Benchmark for K3NdP2S8 (P21/c)

Volume. Experiment gives 26.24 Å³/atom (220 K, diffraction). Calculations give 25.73 Å³/atom with r2SCAN+rVV10.